Computed values

Hf2Au2CuZnAl2 (space group P-4m2, tetragonal) by PET-MAD-S 1.6 (machine-learned potential) (remark: without LO-TO splitting) -> highest Γ-point phonon frequency 257 1/cm
CsSiO6I (space group P312, trigonal) by HSE06 (remark: without LO-TO splitting) -> highest Γ-point phonon frequency 792 1/cm
Sr2Sc3InO8 (space group Cm, monoclinic), +2.25% biaxial strain in the (100) plane, other dimensions held by r²SCAN (remark: without LO-TO splitting) -> highest Γ-point phonon frequency 617 1/cm
Cs2PoI6 (space group I4/m, tetragonal), +4.5% biaxial strain in the (001) plane by r²SCAN (remark: without LO-TO splitting) -> highest Γ-point phonon frequency 137 1/cm
BeCu2GeS4 (space group I-42m) by LDA (remark: without LO-TO splitting) -> highest Γ-point phonon frequency 576 1/cm
PdNi2InSb (space group P3m1), at 5 GPa by r²SCAN (remark: without LO-TO splitting) -> highest Γ-point phonon frequency 287 1/cm
Sc2TaAsO8 (space group Cmmm) by HISS (remark: without LO-TO splitting) -> highest Γ-point phonon frequency 876 1/cm
Zn2Y (space group P6/mmm, hexagonal) by PBEsol (remark: without LO-TO splitting) -> highest Γ-point phonon frequency 202 1/cm
AlPt2Zn2Ga2 (space group R-3m) by PBEsol (remark: without LO-TO splitting) -> highest Γ-point phonon frequency 276 1/cm
Mg5STe4 (space group I-4m2) by PBEsol+D3(BJ) (remark: without LO-TO splitting) -> highest Γ-point phonon frequency 337 1/cm
niobium ditelluride (space group R3m, rhombohedral) by optB88-vdW (remark: without LO-TO splitting) -> highest Γ-point phonon frequency 225 1/cm; vs observed: NbTe2 (monoclinic distorted 1T, C2/m): highest zone-centre phonon 254.1 cm⁻¹ (Raman spectroscopy)
Sc2PbSnO6 (space group R3, rhombohedral), +1% biaxial strain in the (0001) plane by PBEsol (remark: without LO-TO splitting) -> highest Γ-point phonon frequency 640 1/cm